vdW-DF-cx run on ZnTe in F-43m finished: longitudinal sound speed c_l = 3.73 km/s, transverse sound velocity v_t = 2.01 km/s, Debye temperature = 217 K; vs experiment: longitudinal speed of sound 3.8 km/s (298 K), Debye temperature 223 K (zincblende, from elastic constants, low-temperature limit)
optB88-vdW run on CaFe4Sb12 skutterudite finished: longitudinal sound speed c_l = 4.46 km/s, transverse sound velocity v_t = 2.56 km/s, Debye temperature = 295 K
BEEF-vdW run on half-Heusler titanium cobalt antimonide finished: longitudinal sound speed c_l = 5.66 km/s, transverse sound velocity v_t = 3.17 km/s, Debye temperature = 407 K; vs experiment: longitudinal speed of sound 5.691 km/s (half-Heusler, ceramic), transverse speed of sound 3.23 km/s (half-Heusler, ceramic), Debye temperature 416 K (polycrystal, from elastic constants, from speeds of sound)
vdW-DF3-opt2 run on CaMn2O4 in Pbcm finished: longitudinal sound speed c_l = 6.70 km/s, transverse sound velocity v_t = 3.88 km/s, Debye temperature = 577 K
PBEsol run on W in Im-3m finished: longitudinal sound speed c_l = 5.26 km/s, transverse sound velocity v_t = 2.86 km/s, Debye temperature = 379 K; vs experiment: longitudinal speed of sound 5.18 km/s (ultrasonic), transverse speed of sound 2.89 km/s (ultrasonic), Debye temperature 383 K (calorimetric, limit T to 0 K)
LDA run on zincblende zinc sulphide finished: longitudinal sound speed c_l = 5.59 km/s, transverse sound velocity v_t = 2.93 km/s, Debye temperature = 364 K; vs experiment: longitudinal speed of sound 5.51 km/s (β), transverse speed of sound 2.776 km/s (295 K, Voigt-Reuss-Hill average of measured elastic constants), Debye temperature 352 K (sphalerite, 77 K)
vdW-DF3-opt2 run on hcp cadmium metal finished: longitudinal sound speed c_l = 2.97 km/s, transverse sound velocity v_t = 1.52 km/s, Debye temperature = 177 K; vs experiment: longitudinal speed of sound 2.78 km/s (plate (bulk) velocity), transverse speed of sound 1.5 km/s (293 K, isotropic solid), Debye temperature 209 K (low-temperature value)
rVV10 run on Au in Fm-3m finished: longitudinal sound speed c_l = 2.96 km/s, transverse sound velocity v_t = 0.973 km/s, Debye temperature = 124 K; vs experiment: longitudinal speed of sound 3240 m/s (293 K, hard-drawn), transverse speed of sound 1200 m/s (293 K, hard-drawn), Debye temperature 162 K (0 K, from elastic constants)
LAK run on TiRh3 in Pm-3m finished: longitudinal sound speed c_l = 6.12 km/s, transverse sound velocity v_t = 3.48 km/s, Debye temperature = 468 K; vs experiment: Debye temperature 526 K (calorimetric)
PBE run on Ni (nickel) finished: longitudinal sound speed c_l = 6.05 km/s, transverse sound velocity v_t = 3.28 km/s, Debye temperature = 486 K; vs experiment: longitudinal speed of sound 5.63 km/s (polycrystal, 293 K), transverse speed of sound 3000 m/s (298 K), Debye temperature 450 K (face-centered cubic, calorimetric, low-temperature specific heat)
AM05 run on Nd3Ni13B2 in P6/mmm finished: longitudinal sound speed c_l = 5.54 km/s, transverse sound velocity v_t = 2.99 km/s, Debye temperature = 425 K; vs experiment: Debye temperature 285.9 K (from data over 0.3-300 K)
revPBE+D3 run on erbium aluminum garnet (ErAG) finished: longitudinal sound speed c_l = 7.11 km/s, transverse sound velocity v_t = 4.11 km/s, Debye temperature = 616 K; vs experiment: Debye temperature 630 K